Q: What does HSE03 give for monoclinic ordered Ge1.5Si1.5N4 (space group No. 5)?
A: The theoretical E_gap is 4.24 eV.

Q: What does HSE06@PBE give for monoclinic K2Li3GaO4 (space group No. 14) ((001) biaxial strain, ε = +0.8%)?
A: The theoretical E_gap is 5.03 eV.

Task: estimate the HSEsol result for cubic BaCaTi2O6 (space group No. 225) ((110) biaxial strain, ε = +3%).
Answer: theoretical E_gap 3.01 eV

Task: estimate the r²SCAN result for monoclinic MgCdZn2O4 (space group No. 6).
Answer: theoretical E_gap 1.19 eV

Task: estimate the GGA-PBE result for hexagonal MoSeTe (space group No. 186).
Answer: theoretical E_gap 0.66 eV

Task: estimate the HSE result for Hf3ZrS8 (space group P-4m2) (on the lattice of Hf3TiS8).
Answer: theoretical E_gap 1.49 eV

Q: What does HSE06@PBE give for monoclinic YNbO4 (space group No. 4)?
A: The theoretical E_gap is 4.59 eV.
Experimentally, YNbO4 (monoclinic fergusonite, C2/c) has a band gap of 4.55 eV (powder, UV-vis diffuse reflectance).

Task: estimate the HSE06@PBE result for rhombohedral CsBiF6 (space group No. 148).
Answer: theoretical E_gap 5.18 eV

Q: What does GGA-PBE give for CoCu3 (space group Pmmm)?
A: The theoretical E_gap is 0.00 eV.

Q: What does GGA-PBEsol give for ScAlN2 (space group R-3m) (+1% biaxial strain in the (0001) plane)?
A: The theoretical E_gap is 0.39 eV.

Task: estimate the DFT-LDA result for cubic BaZrO3 (space group No. 221) (R3m starting geometry).
Answer: theoretical E_gap 3.02 eV
When it is measured, the band gap is 5.0 eV (perovskite, powder, optical spectroscopy).

Q: What does HSE06@PBE give for WSSe (space group Cm) (+1.5% uniaxial strain along [010])?
A: The theoretical E_gap is 1.32 eV.
Experiment gives WSSe (P3m1) an optical gap of 1.84 eV (film, 1 layer, photoluminescence band centre).

Task: estimate the GW (G0W0 from PBE) result for wurtzite AlSb (space group P63mc).
Answer: theoretical E_gap 1.70 eV
As measured, AlSb (F-43m) has a band gap of 1.63 eV (300 K).

Task: estimate the GGA-PBE result for tetragonal Co2Ag (space group No. 140) (in the Co2Cu lattice).
Answer: theoretical E_gap 0.00 eV

Task: estimate the GW (G0W0 from PBE) result for tetragonal ordered Zr0.75Ti0.25O2 (space group No. 115) (at 10 gigapascals).
Answer: theoretical E_gap 3.91 eV

Q: What does GGA-PBE give for Li8VO6 (space group R-3) (+1.5% biaxial strain in the (0001) plane)?
A: The theoretical E_gap is 0.00 eV.

Q: What does HSE give for zinc-blende Si0.5Ge0.5?
A: The theoretical E_gap is 1.31 eV.
Experimentally, Si0.5Ge0.5 (alloy, amorphous) has an optical gap of 1.45 eV (film, hydrogenated a-Si,Ge:H, about 50 at.% Ge, glow discharge, Tauc plot).

Task: estimate the GGA-PBE result for WMoO2S2 (space group P-6m2) (+2% biaxial strain in the (0001) plane).
Answer: theoretical E_gap 0.00 eV

Task: estimate the HSE06@PBE result for hexagonal ordered Li3P0.5As0.5 (space group No. 187) ((10-10) biaxial strain, ε = +1.5%).
Answer: theoretical E_gap 1.26 eV

Q: What does r²SCAN give for cubic AgGa (space group No. 221) (in the IrGa lattice)?
A: The theoretical E_gap is 0.00 eV.

Task: estimate the HSE06@PBE result for monoclinic Y2Cl3 (space group No. 12) ((001) biaxial strain, ε = +3.6%).
Answer: theoretical E_gap 1.17 eV
Measurements on Y2Cl3 (C2/m) find an optical gap of 1.14 eV (at room temperature, from optical reflectance, on a pressed powder).

Q: What does GGA-PBE give for ScInGaN3 (space group P3m1) (-0.8% biaxial strain in the (10-10) plane)?
A: The theoretical E_gap is 1.44 eV.

Task: estimate the PBEsol+U result for cubic La2NiSnO6 (space group No. 225) (at 10 gigapascals).
Answer: theoretical E_gap 1.76 eV

Q: What does HSE06@PBE give for monoclinic GeSi2N4 (space group No. 11) (ε = +1.6% along [010], all other strain components zero)?
A: The theoretical E_gap is 4.98 eV.